Calculated properties

| Compound | Symmetry | System | Method | Volume [Å3/atom] | experiment |
|---|---|---|---|---|---|
| rhombohedral ordered Sc₀.₅In₀.₅N | R3̄m | (101̄0) plane strained biaxially by -1% | DFT (PBE) | 12.1 | - |
| orthorhombic Pb₂ZrSnO₆ (lead zirconium tin oxide) | Amm2 | (100) plane strained biaxially by -3% | DFT (PBEsol) | 13.6 | - |
| trigonal InAl₂P₃ (indium aluminum phosphide) | P3m1 | pressure: 8 GPa | DFT (PBE) | 20.7 | - |
| triclinic SnGeSi₂O₈ | P1 | (001) plane strained biaxially by +1.2% | DFT (PBEsol) | 15.8 | - |
| monoclinic SnGe₂Si₃N₈ | Pm | pressure: 5 GPa | PET-OMat-S (machine-learned potential) | 11.8 | - |
| monoclinic ordered In₀.₅Ga₀.₅N | Cm | uniaxial strain ε = +0.5% along [010] | GFN1-xTB (tight binding) | 14.9 | - |
| trigonal HgZnSeTe | P3m1 | - | DFT (PBEsol) | 28.4 | - |
| trigonal HfTiVTe₆ (hafnium titanium vanadium telluride) | P3m1 | - | PBE+D3(BJ) | 25.6 | - |
| rhombohedral ScBiFe₂O₆ (scandium bismuth iron oxide) | R3 | - | PET-OMat-S (machine-learned potential) | 12.1 | - |
| rock-salt SnSe | Fm-3m | - | r2SCAN+rVV10 | 26.7 | volume = 27.27 Å³/atom (diffraction) |
| orthorhombic Na₃LiZn₂S₄ (sodium lithium zinc sulfide) | Imm2 | pressure: 5 GPa | RPBE | 18.8 | - |
| Mg2SiO4 | Fd-3m | - | PBE+D3(BJ) | 9.6 | volume = 9.36 Å³/atom (diffraction) |